- beta-Si3N4 [P63/m], (0001) surface, 4.4 Å film: DFT-HSE06 calculated smallest direct gap 2.522 eV; vs experiment: bulk Si3N4 (cubic spinel, Fd-3m): band gap = 4.8 eV (powder, soft X-ray absorption and emission spectroscopy)
- Hf₃ZrS₅Se₃ [Cm]: PBE+D3(BJ) energy of formation -1.55 eV/atom
- WMoSSe3 [Pmn21], P substituting for Se (site 2 of 3), 16.7% P: SCAN calculated widest gap near the Fermi level 0.244 eV, calculated gap between filled and empty levels 0.000 eV
- Nb [Im-3m], (110) surface, 14.0 Å film: DFT-PBE density of states within about 0.2 eV of the Fermi level 1.432 states/eV per atom
- Al2InB3As6 [Cm]: r2SCAN+rVV10 calculated band gap 0.40 eV
- Be [P6₃/mmc]: PET-OMAD-S (machine-learned potential) volume 7.8 Å³/atom; vs experiment: volume = 8.11 Å³/atom (diffraction)
- CdHgZn₂P₂BrCl [Cm]: PET-OMAD-S (machine-learned potential) bulk modulus 35 GPa
- SiGe [P3m1], (11-20) slab, 3.9 Å thick hydrogen-passivated film: DFT-PBEsol distance between the film's outermost nuclei other than H 1.991 Å, shortest distance between two atoms other than H 2.343 Å